First-principles data

orthorhombic YSc3AlN5 in Imm2 by MACE-MPA-0 (machine-learned potential) => cell volume per atom 11.7 Å3/atom
monoclinic In3GaTa4O16 in C2 by PET-OMat-S (machine-learned potential) => cell volume per atom 12.1 Å3/atom
monoclinic Mg4Ag2Au4InHg in P2/m by HSE06 => cell volume per atom 18.5 Å3/atom
SrLa2SnO6 in R3, -1% biaxial strain in the (0001) plane by PBEsol => cell volume per atom 15.5 Å3/atom
USn3 in P4/mmm, +1.5% biaxial strain in the (110) plane by SevenNet-0 (machine-learned potential) => cell volume per atom 25.2 Å3/atom [lab value: unstrained USn3 (Pm-3m): volume 24.38 Å³/atom (diffraction)]
monoclinic FePt2Ni in P2/m by PBEsol => cell volume per atom 13.3 Å3/atom
Mg2Y3Sn in P-3m1, +1.2% biaxial strain in the (0001) plane by r2SCAN => cell volume per atom 27.3 Å3/atom
orthorhombic CuTiO3 in Pnma by PET-OMat-S (machine-learned potential) => cell volume per atom 10.2 Å3/atom
orthorhombic Fe4Ni3Mn in Pmmm by HSE06 (remark: doubtful: it relaxed to a cell whose proportions differ from the given one's by over 8%) => cell volume per atom 12.4 Å3/atom
hexagonal Kr in P63/mmc by HSE06+D3 => cell volume per atom 55.3 Å3/atom
Cu2HgSnS2Se2 in Fmm2 by PET-OMat-S (machine-learned potential) => cell volume per atom 23.6 Å3/atom
tetragonal BiFeO3 by rev-vdW-DF2 => cell volume per atom 13.1 Å3/atom [lab value: BiFeO3 (R3c): volume 12.46 Å³/atom (298 K, diffraction)]
MgZn3O4 in Pm, -0.75% uniaxial strain along [001] by rigid-ion Morse (force field) => cell volume per atom 11.7 Å3/atom
rhombohedral PbGe3Te4 in R3m, under 3 GPa by r2SCAN => cell volume per atom 28.3 Å3/atom
tetragonal Pd7In in I4/mmm, under 2.5 GPa by OFR2 => cell volume per atom 14.9 Å3/atom
tetragonal Mn3Fe7Co2Pd2 in P4mm by PBEsol (remark: doubtful: the cells may be in different spin or electronic states, so their differences needn't come from the stated change) => cell volume per atom 11.2 Å3/atom